titanium silicide TiSi (space group P2_13) by r2SCAN → average DOS within approximately ±0.2 eV of the Fermi level 0.867 states/eV per atom
mercury phosphide HgP2 (space group R3m) by LDA → cell volume per atom 21 A^3/atom
barium nickel iodide Ba2NiI (space group P2_1/m), cell parameters taken from Sr2NiI by PBEsol → mean NN distance 3.001 Å, average distance from the Ba site to its first coordination shell 3.172 Å
indium selenide InSe (space group C2/m), -1% biaxial strain parallel to (100) by TASK (remark: doubtful) → hole conductivity effective mass (directional harmonic mean) 0.365 m_0; vs expt.: unstrained InSe (gamma-rhombohedral, R3m): hole mass 0.17 m_e (along c, quoted measured value from earlier work)
Ag2Cu3In5 intermetallic (space group P3m1) by PET-OMat-S (machine-learned potential) → cell volume per atom 20 A^3/atom
Nb2Si3C5 (space group I-4m2), (001)-plane biaxial strain: -3.6%, cell clamped out of plane by r2SCAN → calculated Eg 0.0 eV
PdAg intermetallic (space group Pmmn) by EAM (force field) → GH 37.92 GPa, E_Hill 104.1 GPa, Poisson's ratio (Voigt–Reuss–Hill average) 0.373, polycrystalline longitudinal sound velocity 4.073 km s⁻¹, speed of sound (shear waves, polycrystal) 1.833 km s⁻¹, θD from elastic constants 245.5 K
CuNb intermetallic (space group Pm-3m) by MACE-MPA-0 (machine-learned potential) → elastic constant C11 103.1 GPa, elastic constant C12 172.9 GPa, elastic constant C44 93.52 GPa
Nb12MoW3 (space group I4/mmm), +0.5% biaxial strain in the (001) plane by r2SCAN → relative change in the (001) interplanar spacing -0.536 %
CaSc2FeSe6 (space group R-3) by r2SCAN (remark: doubtful) → largest atomic spin magnetic moment 3.640 Bohr magnetons
La2Au6Tl intermetallic (space group P-3m1) by optB88-vdW → average DOS within approximately ±0.2 eV of the Fermi level 0.465 states/eV per atom
9R-BaRuO3, +2% biaxial strain parallel to (0001) by r2SCAN → calculated Eg 0.0 eV
C22F14 (space group C2/m), P = 8 GPa by PET-OMAD-S+D3(BJ) (machine-learned potential) → min. optical phonon freq. at Γ (imag. as negative) 31.16 cm-1
C18Br6 (space group Fdd2), at 3 GPa by PBEsol+D3(BJ) → calculated Eg 1.2 eV
Cd2GeSe4 (space group Aem2) by PBEsol → formation energy per atom -0.4 eV/atom
Ir3Ni3Ge2Si2 (space group Cm) by PET-OMat-S (machine-learned potential) → min. optical phonon freq. at Γ (imag. as negative) 51.67 cm-1